Simulation summary

At the MACE-MPA-0+D3(BJ) (machine-learned potential) level, Lu2InGaO6 (No. 187) shows a compression modulus of 163 GPa.
According to LDA, GaAl3N4 (Cm) has a mean atomic volume of 10 Å^3/atom.
In experiments on unstrained YAlO3 (P63/mmc), the volume is 12.34 Å³/atom (diffraction). At the PBEsol level, YAlO3 (R-3) (+0.5% biaxial strain in the (0001) plane) shows a mean atomic volume of 11 Å^3/atom.
According to vdW-DF-cx, TaNb3C2N2 (No. 139) (-1.5% (001) biaxial strain, out-of-plane dimension fixed) has a D(E) averaged from about 0.2 eV below to about 0.2 eV above EF of 0.401 states/eV per atom.